Compound; Space group; Case; measured; Theory; Result
hexagonal WMo2C3; P-6m2; at p = 6 GPa; -; DFT-PBEsol; "unit-cell parameter a 2.878 Å; c lattice constant 8.407 Å; crystal density 11.34 g cm⁻³; average nearest-neighbor distance 2.172 Å; min. W–1NN distance 2.177 Å; maximum distance from W to its first-shell neighbors 2.177 Å"
trigonal Cu3Mn3BiSb2; P3m1; -; -; SevenNet-0 (machine-learned potential); B0 73 GPa
cubic Mg3BiH3; Pm-3m; -; -; PET-MAD-S 1.6 (machine-learned potential); "isotropic aggregate VP 4.723 km s⁻¹; transverse sound velocity vt of the polycrystalline aggregate 2.641 km s⁻¹; Debye temperature (elastic) 313.7 K"
Ti8Mo4CN3; P-3m1; at 4 GPa; -; r2SCAN+SOC; DOS near EF (about ±0.4 eV) 0.814 states/eV per atom
Fe2CoMn; P4/mmm; -; -; DFT-PBE; "DOS near EF (about ±0.2 eV) 0.967 states/eV per atom; mean magnitude of the group velocity on the Fermi surface 2.126 10⁵ m/s; DOS spin polarization near EF 22.27 %; highest spin magnetic moment among all atomic sites 2.412 μB"
tetragonal Zn2CdHgS4; P-42m; -; -; Stillinger-Weber (force field); lowest optical-branch frequency at the BZ center (negative for an imaginary mode) 95.16 cm⁻¹
B2PAs; Pm; -; -; CHGNet 0.3.0 (machine-learned potential); average volume per atom 12.8 Å³ per atom
antifluorite magnesium germanide; -; -; melting point 1115 °C (CaF2 type, congruent, thermal analysis); DFT-PBEsol; Tm 1103 K
orthorhombic Ag5InSn2; Pmm2; +2.4% equibiaxial strain in (010); -; PET-OMAD-S (machine-learned potential); average volume per atom 19.5 Å³ per atom
anti-K2NiF4-type Ba4As2O; -; -; -; DFT (LDA); harmonic average of the effective mass of holes over crystal directions 0.266 m_e
tetragonal copper dialuminide (CuAl2); I4/mmm; -1.2% equibiaxial strain in (001); -; AM05; "DOS near EF (about ±0.2 eV) 0.345 states/eV per atom; mean magnitude of the group velocity on the Fermi surface 11.36 10⁵ m/s"
fluorite-type silicon dioxide; -; -; SiO2 (P3221): volume 12.55 Å³/atom (diffraction); rigid-ion Morse (force field); average volume per atom 8.2 Å³ per atom